DFT results

[DFT-HSE06] (100)-oriented Al₅P₂As₃ surface (I-4m2), 5.9-Å-thick slab: electron affinity = 4.88 eV
[SCAN] PbS (P63mc), neutral F interstitial, 36-atom cell, Pb-rich (remark: doubtful: it includes the strain energy of another functional's geometry): formation energy = -2.33 eV
[PET-OMat-S (machine-learned potential)] InGa₂Sb₃ (I-4m2): shear modulus (Hill average) = 22.63 GPa, Young's modulus (Hill average) = 57.15 GPa, elastic constant C11 = 73.35 GPa, elastic constant C12 = 15.74 GPa, elastic constant C13 = 30.67 GPa, elastic constant C33 = 60.53 GPa
[PET-OMat-S (machine-learned potential)] Mo4S3Se5 (Pm) (remark: doubtful: it includes the strain energy of another functional's geometry): formation energy = -0.75 eV/atom
[DFT-PBE] (11-20)-oriented YScO₃ surface (P3m1), 7.1-Å-thick slab: calculated band gap = 2.87 eV; vs expt.: YScO3 (phase not stated): band gap = 5.8 eV (film, co-sputtered on Ge)
[DFT-PBEsol] (0001)-oriented hexagonal TaSi₂ surface, 8.8-Å-thick slab (remark: doubtful: it includes the strain energy of another functional's geometry): surface energy = 2.63 J/m2
[revPBE+D3(BJ)] Bi₂Te₃ (R-3m), isolated sheet, 3-layer stack: ionization energy = 4.62 eV; vs expt.: Bi2Te3 (R-3m): ionisation energy = 5.3 eV (photoemission threshold)
[PBE+D3(BJ)] SnGeBi₄Se₈ (Cm), isolated sheet, 1 layer thick (remark: doubtful): work function = 5.59 eV
[r²SCAN+D3(BJ)] (110)-oriented cubic BAs surface (F-43m), 20.4-Å-thick slab (remark: doubtful: it includes the strain energy of another functional's geometry): surface energy = 1.81 J/m2
[PET-OMAD-S (machine-learned potential)] (10-11)-oriented Ba₂N surface (R-3m), 10.1-Å-thick slab: surface energy = 0.16 J/m2
[PET-MAD-S 1.6 (machine-learned potential)] TaWMo₂Ge₄Si₄ (Imm2): formation energy = -0.18 eV/atom
[MACE-MPA-0 (machine-learned potential)] seifertite (SiO2) (Pbcn): volume = 7.9 Å³/atom; vs expt.: SiO2 (P3121): volume = 12.58 Å³/atom (diffraction)
[DFT (LDA)] Si2Se3S (P1): volume = 25.6 Å³/atom
[MACE-MPA-0+D3(BJ) (machine-learned potential)] BiAsN₂F₂ (C2/c), isolated sheet, 1 layer thick: cleavage energy = 0.41 J/m2
[r²SCAN+SOC] GeSi9C2 (Cm), Al substituting for Si (site 4 of 9), 1 in 18 (remark: doubtful: it includes the strain energy of another functional's geometry): substitution energy = 0.33 eV
[DFT-PBE] (111)-oriented fluorite CdF₂ surface, 15.9-Å-thick slab: mean distance to the nearest neighbour = 2.379 Å, distance between the film's outermost nuclei = 14.34 Å, shortest distance between two atoms = 2.378 Å